PET-OMAD-S (machine-learned potential) gives tetragonal ordered Sn0.8Ge0.2Se (No. 79) a volume per atom of 25.5 Å^3/atom.
r2SCAN meta-GGA predicts that cubic ordered InSb0.75P0.25 (No. 215) has a volume per atom of 32.6 Å^3/atom.
r2SCAN meta-GGA predicts that Mg2CdZnTe4 (P3m1) has a volume per atom of 32.9 Å^3/atom.
MACE-MPA-0 (machine-learned potential) gives orthorhombic CsCuS (No. 63) a volume per atom of 39.8 Å^3/atom.
DFT (PBEsol) gives orthorhombic Sr2CdSb2 (No. 36) (uniaxial strain ε = -0.5% along [001]) a volume per atom of 32.5 Å^3/atom.
HSE06 hybrid DFT gives monoclinic Hf3FeCo2Pt6 (No. 12) (remark: doubtful) a volume per atom of 15.6 Å^3/atom.
MACE-MPA-0 (machine-learned potential) gives monoclinic NaAuP2 (No. 8) a volume per atom of 23.6 Å^3/atom.
optB88-vdW gives Mo2SnS2Se4 (P3m1) a volume per atom of 22.3 Å^3/atom.
BEEF-vdW predicts that hexagonal gallium nitride has a volume per atom of 11.9 Å^3/atom. As measured, it has a volume of 11.52 Å³/atom (diffraction).
r2SCAN meta-GGA gives La3GaO (Pm-3m) a volume per atom of 25.1 Å^3/atom.
DFT (PBEsol) gives monoclinic ordered Cd0.25Hg0.25Zn0.5S (No. 8) (external pressure of 2 GPa) a volume per atom of 21.4 Å^3/atom.
r2SCAN+D3(BJ) gives ceria (CeO2) (No. 225) a volume per atom of 13.3 Å^3/atom. Experiment gives it a volume of 13.18 Å³/atom (298 K, diffraction).